Simulation summary

PET-OMat-S (machine-learned potential) run on GeO4Si [P2_1] finished: volume = 15.4 Å³ per atom
DFT (PBEsol) run on Hf2Ru2VN5 [I4/mmm] finished: density = 11.10 g/cm³, mean distance to the nearest neighbour = 2.089 Å, lattice constant a = 3.072 Å, lattice constant c = 21.56 Å, mean distance from the Ru site to its 6 nearest neighbours = 2.177 Å
DFT (PBEsol) run on Al5GaP6 [Cm], (100) plane strained biaxially by +1% finished: mean electron effective mass = 0.34 electron masses
DFT (PBE) run on PdPt3Se3Te [Pm] (remark: doubtful: it includes the strain energy of another functional's geometry) finished: formation energy = -0.26 eV per atom
DFT (PBEsol) run on SiTa2 [I4/mcm], (001) plane strained biaxially by +1.5% finished: density of states within about 0.2 eV of the Fermi level = 0.564 states/eV per atom, energy relative to the unstrained cell = 8.817 meV/atom, mean in-plane stress, positive in tension = 6.024 GPa
DFT (PBE) run on Hg2SSe [P6_3mc] (remark: without LO-TO splitting) finished: highest zone-center phonon frequency = 241 cm⁻¹
PET-OMat-S (machine-learned potential) run on CoPd [R-3m] finished: volume = 13.4 Å³ per atom
DFT (PBE) run on SnAl2 [Immm], at 2 GPa finished: density of states within about 0.2 eV of the Fermi level = 0.440 states/eV per atom, mean Fermi velocity = 14.20 10⁵ m/s
DFT (PBE) run on AlBN2 [P3m1], (0001) plane strained biaxially by -4.5% finished: static dielectric constant = 8.8
SevenNet-0 (machine-learned potential) run on Fe2GeMn [R-3m], (0001) plane strained biaxially by +1.5% finished: volume = 11.8 Å³ per atom
DFT (PBE) run on antiperovskite CCo3Zn, in the MgCo3C lattice finished: net magnetic moment = 0.22 μB per atom
DFT (PBE) run on HfS3SeW, 2D form finished: mean distance to the nearest neighbour = 2.479 Å, height between the outermost atoms = 3.314 Å, lattice constant a = 3.359 Å, lattice constant b = 5.940 Å, mean distance from the Hf site to its 6 nearest neighbours = 2.567 Å
MACE-MPA-0 (machine-learned potential) run on WRuIrCo [Pmmm], +1.5% uniaxial strain along [100] finished: lowest optical phonon at the zone centre (negative if imaginary) = 112.0 cm⁻¹
DFT (PBEsol) run on MgTa3 [Pm-3n] (remark: without LO-TO splitting) finished: highest zone-center phonon frequency = 321 cm⁻¹
DFT (PBE) run on BaBi2Mg2 [P-3m1], (0001) plane strained biaxially by +1.5% (remark: without LO-TO splitting) finished: highest zone-center phonon frequency = 218 cm⁻¹
PBE+D3(BJ) run on BiCdClO2 [P2_1/m], under uniaxial strain of +1% in the [001] direction finished: longest distance from Cl to its first shell of neighbours = 2.538 Å, mean transverse strain = -0.392 %
HSE06@PBE run on Ge2H2O3 [R-3], sheared by +2.25% between the [11-20] and [1-100] axes finished: theoretical band gap = 6.04 eV
DFT (PBE) run on Li2O7PbTa2 [I4/mmm] finished: mean electron effective mass = 0.46 electron masses
DFT (LDA) run on OPb [Pmn2_1], +1.6% equibiaxial strain in (010), other strain components zero (remark: doubtful; without LO-TO splitting) finished: highest zone-center phonon frequency = 419 cm⁻¹
DFT (PBEsol) run on BiGeSbSe4 [I-4m2] finished: volume = 26.3 Å³ per atom
HSE06@PBE run on MoS2Se2W [P-6m2], under uniaxial strain of -0.5% in the [1-100] direction finished: theoretical smallest direct gap = 1.125 eV [experimental value: MoS2Se2W (alloy, P63/mmc): optical gap 1.74 eV (nanostructure, UV-Vis absorbance)]
GLLB-SC run on HfO4Ti [P2_1/m], at 6 gigapascals finished: theoretical band gap = 4.94 eV [experimental value: HfO4Ti (orthorhombic, Pbcn): optical gap 3.42 eV (film, as deposited, indirect allowed transition, XPS Hf:Ti 0.48:0.52, optical absorption)]
DFT (PBEsol) run on O4TaV [I4_1md], +2% equibiaxial strain in (001), other strain components zero (remark: doubtful) finished: energy relative to the unstrained cell = 13.15 meV/atom
DFT (PBE) run on Al5Co2 [C2/m], (100) plane strained biaxially by +2.4% finished: density of states within about 0.2 eV of the Fermi level = 0.442 states/eV per atom